Computed values

[MS2] CdZnSe2 (P-4m2): volume = 25.5 Å³/atom
[DFT (r2SCAN)] rock salt TiN (Fm-3m, No. 225): volume = 9.5 Å³/atom; vs expt.: volume 9.51 Å³/atom (diffraction)
[PET-OMAD-S+D3(BJ) (machine-learned potential)] rorisite (CaFCl) (P4/nmm, No. 129), under 4 GPa: volume = 15.3 Å³/atom; vs expt.: CaFCl (P4/nmm) at ambient pressure: volume 17.23 Å³/atom (diffraction)
[DFT (PBEsol)] AlBAs2 (P-4m2, No. 115), under 2 GPa: volume = 17.7 Å³/atom